Simulation summary

## orthorhombic IrSi
r2SCAN meta-GGA results
volume per atom: 14 A^3/atom
lab value: volume = 13.99 Å³/atom (diffraction)

## Mg6GaSn (Amm2)
r2SCAN meta-GGA results
electronic density of states near the Fermi level (within about 0.2 eV): 0.310 states/eV per atom

## MgY4Se7 (Cm)
DD-RSH-CAM results
theoretical energy gap: 1.6 eV

## CdZn3S3Se (R3m)
Stillinger-Weber (force field) results
wavenumber of the lowest-lying optical phonon at the Brillouin zone centre (negative if imaginary): 61.43 cm⁻¹

## NiCuTe (F-43m), at 10 GPa
HSE06 hybrid DFT results
remark: without LO-TO splitting
ω_max(Γ): 253 cm⁻¹

## Sc3Zr (P-6m2)
HSE06 hybrid DFT results
formation energy: 0.0 eV per atom

## Rb4RuO4 (C2/m)
GGA-PBEsol results
bulk modulus: 29 GPa

## TiReSeTe3 (P3m1)
r2SCAN+rVV10+SOC results
remark: doubtful
magnetization M: 0.1 μB per atom

## Ga3BP3Bi (Amm2)
r2SCAN meta-GGA results
CBM effective mass: 0.19 m0

## LaNbO4 (I41/a), +3% uniaxial strain along [001]
evGW0@PBEsol results
theoretical energy gap: 6.7 eV
lab value: unstrained LaNbO4 (monoclinic fergusonite, C2/c): band gap = 4.35 eV (powder, UV-vis diffuse reflectance)

## KYIn2I5Cl (P1)
HSE06 hybrid DFT results
formation energy: -1.3 eV per atom

## MgGe2S2Se (I4/mmm)
MGGAC results
lowest photon energy hν with α ≥ 10 μm⁻¹: 1.271 eV
reflectance R at λ = 589 nm: 46.52 %
RI at 589 nm: 4.439
extinction coefficient at 589 nm: 1.903
RI at 193 nm: 1.586
extinction coefficient at 193 nm: 1.632